DFT-r2SCAN predicts that Ir₂ScO₆ (space group P-31m) has a largest site-resolved magnetic moment of 0.62 μ_B, a saturation magnetization of 0.00 T, an absolute value of the spin polarization at E_F of 0.00 % and an energy gain of the FM state over the most stable alternative spin configuration of -15 meV per magnetic atom.
PBE0 gives CuBa₂F₆ (space group Cmce) a cell volume per atom of 15.5 Å^3/atom. As measured, CuBa2F6 (Cmce) has a volume of 15.09 Å³/atom (diffraction).
DFT-r2SCAN gives a (11-2) slab of Pb₂Na₁₃ (space group P-1) a surface energy of 0.28 J/m^2.
DFT-HSE06 predicts that Zr₂HfSe₆ (space group P-3m1) has a computed minimum direct energy gap of 1.86 eV.
DFT-r2SCAN gives Ti₃TeS₅ (space group P3m1) a formation enthalpy of -1.38 eV/atom.
DFT-r2SCAN predicts that a (111) slab of NbCa₆O₈ (space group Fm-3m) has a surface energy of 0.87 J/m^2.
DFT-r2SCAN predicts that KAsF₆ (space group R-3) has a volumetric mass density of 3.43 g/cm^3, a decomposition energy ΔE_d (compound minus competing phases) of -243 meV/atom and an E_coh of 3.77 eV/atom.
DFT-r2SCAN predicts that a (001) slab of Sc₈As₄Se₃ (space group C2/m) has a surface energy of 0.65 J/m^2.